Calculated properties

compound; space group; case; functional; remark; result; expt.
Hf2SSe3; P3m1; -; PBE0; -; calculated energy gap 1.64 eV; Hf2SSe3 (alloy, P-3m1): band gap 1.35 eV (300 K, optical absorption edge)
GeGa2Te4; R3m; -; rVV10; -; ΔH_f -0.15 eV atom⁻¹; -
NiAl2B6; R-3m; -; MACE-MPA-0 (machine-learned potential); without LO-TO splitting; highest phonon wavenumber at q = 0 (without LO–TO splitting) 672 cm^-1; -
ZrWNi; Imma; spins ferromagnetic; r2SCAN meta-GGA; doubtful; cell volume per atom 16.3 Å^3/atom; -
Co4GeSi3; P21; -; AM05; -; calculated energy gap 0.00 eV; -
ScInN2; P4/mmm; +3.38% [100]/[001] shear strain; DFT-LDA; -; calculated energy gap 0.51 eV; -
β-cristobalite-type GeO2; I-42d; -; PBE+D3(BJ); -; ΔH_f -1.61 eV atom⁻¹; GeO2 (phase not stated): formation enthalpy -580 kJ/mol (298 K)
ZrTiO4; P-4m2; at 2 GPa; DFT (PBE); doubtful; harmonic average of the effective mass of holes over crystal directions 1.191 m0; -
ZnSiO3; R32; +1.2% [0001] uniaxial strain; DFT-LDA; -; average electron effective mass 0.34 m0; -
BiSbS3; -; sheet, +0.8% biaxial strain in its plane; r2SCAN meta-GGA; doubtful; valence band maximum below the vacuum level 6.43 eV; -
WV3O8; C2/m; -; r2SCAN meta-GGA; -; ΔH_f -2.56 eV atom⁻¹; -
SnMgS2; I4mm; -; MACE-MPA-0+D3(BJ) (machine-learned potential); -; K_0 59 GPa; -
Al4SbAs3; P-43m; (001) in-plane biaxial strain of +2.25%; DFT (PBEsol); -; cell volume per atom 24.9 Å^3/atom; -
Ge2SSe; -; sheet, ε_yy = +2%, other strain components zero, y in-plane and ⊥ shortest lattice vector; DFT (PBEsol); -; "mean nearest-neighbour distance 2.439 Å; vertical distance between the top and bottom atoms 2.478 Å; minimum first-shell coordination distance d_min of S 2.366 Å; longest S bond length in the first coordination shell 2.524 Å"; -
NaLaSn2O6; I-42m; -; DFT (PBE); -; cell volume per atom 13.6 Å^3/atom; -
TaSi2C3; P3m1; -; rVV10; -; density of states within about 0.2 eV of the Fermi energy 0.394 states/eV per atom; -
ScTaPt2Ga2; Pmc21; -; r2SCAN meta-GGA; -; ΔH_f -0.80 eV atom⁻¹; -
Gd2Pd2In; P4/mbm; -; PBE+U; -; net magnetization 0.00 μ_B/atom; -
TiSi; Cmmm; (001) in-plane biaxial strain of -1%; DFT (PBE); -; "unit-cell edge length a 3.618 Å; unit cell dimension b 4.145 Å; c 3.842 Å; mass density 4.378 g/cm3; mean nearest-neighbour distance 2.639 Å; minimum first-shell coordination distance d_min of Ti 2.639 Å"; unstrained TiSi (orthorhombic, Pnma): density 4.32 g/cm³ (theoretical density)
HfSSe; -; sheet; rSCAN; doubtful; conduction band minimum below the vacuum level 5.06 eV; -
GeSiO4; Cmmm; (001) in-plane biaxial strain of -1%; HSE03; -; calculated energy gap 4.83 eV; -
B2 RuAl; Pm-3m; -4.5% [001] uniaxial strain, lateral dimensions fixed; PET-OMAD-S (machine-learned potential); without LO-TO splitting; highest phonon wavenumber at q = 0 (without LO–TO splitting) 351 cm^-1; -
Ru2PtNi; P4/mmm; -; DFT-LDA; doubtful: it includes the strain energy of another functional's geometry; ΔH_f 0.14 eV atom⁻¹; -
Zn2SSe; R3m; -; PBE0@PBE; -; calculated min. direct gap 3.469 eV; -
3C-SiC; -; -; PET-OMat-S (machine-learned potential); -; relative total energy (R3m phase taken as zero) -4.64 meV/atom; -
Ga5AlN6; P31m; +1.5% biaxial strain in the (0001) plane; r2SCAN meta-GGA; -; "lowest zone-center optical phonon frequency (negative if imaginary) 152.8 cm^-1; ε_∞ (isotropic average) 5.260; n_∞ (orientational average) 2.293"; -
Pb4SeTe3; C2/m; -; r2SCAN meta-GGA; -; mean bond length between the Pb site and its 6 nearest neighbours 3.224 Å; -
MgZnO2; P3m1; (0001) in-plane biaxial strain of -0.75%; HSE06@PBE; -; calculated min. direct gap 3.593 eV; MgZnO2 (alloy, P63mc): band gap 4.5 eV (film)
NiCu4Zn5; P4/mmm; -0.8% biaxial strain in the (001) plane; DFT (PBE); doubtful; strain energy E_s 0.343 meV/atom; -
chalcopyrite-type ZnSnP2; -; -; DFT (PBEsol); -; lowest zone-center optical phonon frequency (negative if imaginary) 80.23 cm^-1; -
Cd2BVO6; R3; -; DFT (PBEsol); -; cell volume per atom 11.2 Å^3/atom; -
CrNbSe4; Cmmm; -; DFT (PBEsol); -; net magnetization 0.44 μ_B/atom; -